Simulation summary

compound & space group & case & experiment & functional & remark & result \\
\hline
orthorhombic Sn8CuAu & C222 & (100) slab, 10.0 Å thick & - & r²SCAN & - & work function 4.39 eV \\
spinel cadmium chromium sulfide & Fd-3m & - & a = 10.243 Å (spinel) & r²SCAN & - & lattice parameter a 10.28 Å \\
Mg3ZnS3Te & Amm2 & - & - & MACE-MPA-0 (machine-learned potential) & - & K_0 49 GPa \\
rhombohedral AgBiS2 (silver bismuth disulfide) & R-3m & neutral vacancy on the sulfur sublattice, 28-atom supercell, referenced to the pure elements & - & PET-OMat-S (machine-learned potential) & - & E_form 1.49 eV \\
wurtzite zinc telluride & - & neutral vacancy on the tellurium sublattice, Te-rich limit, 36-atom supercell & - & MACE-MPA-0 (machine-learned potential) & - & E_form 3.09 eV \\
Ta2CrSi6 & C222 & - & - & GGA-PBEsol & - & volume 13.5 Å^3/atom \\
rock-salt tin monoselenide & - & (001) slab, 12.0 Å thick & SnSe (orthorhombic (GeS-type, Pnma)): ionisation energy = 4.92 eV ((100) face, XPS secondary cut-off) & HSE & - & ionization potential (IP) 4.47 eV \\
WC-type molybdenum phosphide & - & (11-20) slab, 11.2 Å thick & - & r²SCAN & - & work function 4.60 eV \\
tetragonal NiCoFe2 & P4/mmm & (110) slab, 8.1 Å thick & - & LDA & - & mean NN distance 2.350 Å; slab thickness d between the centres of the outermost atoms 6.261 Å; minimum nearest-neighbour distance 2.337 Å \\
monoclinic Al3Ga2AsSb4 & Cm & neutral vacancy on the gallium sublattice (next to 4 Sb), 30-atom supercell, referenced to the pure elements & - & GGA-PBEsol & doubtful & E_form 2.02 eV \\
tetragonal CoFeTi2 & P4/mmm & - & - & r²SCAN & doubtful & DOS within ~0.4 eV of E_F 0.515 states/eV per atom; spin polarization near the Fermi level 42.08 %; highest spin magnetic moment among all atomic sites 1.424 μB \\
lonsdaleite (carbon) & - & (10-10) slab, slab thickness 17.4 Å, H-passivated & - & r²SCAN & - & E_vac − E_CBM 0.51 eV \\